Simulation summary

We ran r²SCAN on La3InC (Pm-3m) and found that its mean atomic volume is 29.0 A^3/atom.
When half-Heusler MnNiSb (F-43m) is calculated with r²SCAN, the mean atomic volume is 17.0 A^3/atom. When it is measured, the volume is 17.23 Å³/atom (diffraction).
We ran r²SCAN+U on Mn2FeTaO6 (R3) and found that its mean atomic volume is 11.2 A^3/atom.
We ran r²SCAN+rVV10 on CaAl2SnAs4 (I-42m) and found that its mean atomic volume is 26.7 A^3/atom.
When layered perovskite strontium pyroniobate (Cmc21) is calculated with r²SCAN, the mean atomic volume is 13.9 A^3/atom. As measured, it has a volume of 13.58 Å³/atom (diffraction).
When WOI2Br (P42/mnm) is calculated with HSE06, the mean atomic volume is 32.0 A^3/atom.
When Hf8N5 (P-4m2) is calculated with r²SCAN, the mean atomic volume is 14.2 A^3/atom.
We ran r²SCAN on Sc5Sn3 (P63/mcm) and found that its mean atomic volume is 23.4 A^3/atom. Measurements on it find a volume of 22.85 Å³/atom (diffraction).
We ran r²SCAN on TlCu4Se3 (P4/mmm) and found that its mean atomic volume is 19.4 A^3/atom.
When ScTiO (P4/nmm) is calculated with PBEsol, the mean atomic volume is 12.9 A^3/atom.
When RbMoSbO6 (Imma) is calculated with r²SCAN, the mean atomic volume is 15.0 A^3/atom.
When monocalcium aluminate (P21) is calculated with r²SCAN+rVV10, the mean atomic volume is 12.6 A^3/atom. When CaAl2O4 (P21/c) is measured, the volume is 12.73 Å³/atom (diffraction).
We ran r²SCAN on MgAuZn (Pnma) and found that its mean atomic volume is 17.6 A^3/atom.
When Cu16Zn6Si7 (Fm-3m) is calculated with r²SCAN, the mean atomic volume is 12.8 A^3/atom.
We ran OFR2 on Fe8Ga (I4/mmm) and found that its mean atomic volume is 11.3 A^3/atom.
We ran r²SCAN on CaCu9Ga4 (I4/mcm) and found that its mean atomic volume is 14.1 A^3/atom.
We ran r²SCAN on NdTa3O9 (P21/m) and found that its mean atomic volume is 12.9 A^3/atom. Measurements on NdTa3O9 (P21/m) find a volume of 12.79 Å³/atom (diffraction).
We ran r²SCAN+rVV10 on La3AsS6 (Cmc21) and found that its mean atomic volume is 27.1 A^3/atom.
We ran r²SCAN on lanthanum monogermanide (Pnma) and found that its mean atomic volume is 27.0 A^3/atom. Measurements on LaGe (Cmcm) find a volume of 26.46 Å³/atom (diffraction).
When SbSe2 (Cmc21) is calculated with r²SCAN+rVV10, the mean atomic volume is 26.7 A^3/atom.
When MgMnTe2 (I-42d) is calculated with r²SCAN, the mean atomic volume is 32.6 A^3/atom.
When RhSi (Pnma) is calculated with r²SCAN, the mean atomic volume is 13.7 A^3/atom. Experimentally, RhSi (P21/c) has a volume of 13.04 Å³/atom (diffraction).
We ran r²SCAN on Ce3Pt3Bi4 (I-43d) (non-spin-polarized) and found that its mean atomic volume is 25.1 A^3/atom.
When Zr8C4N3 (C2/m) is calculated with r²SCAN+rVV10, the mean atomic volume is 13.4 A^3/atom.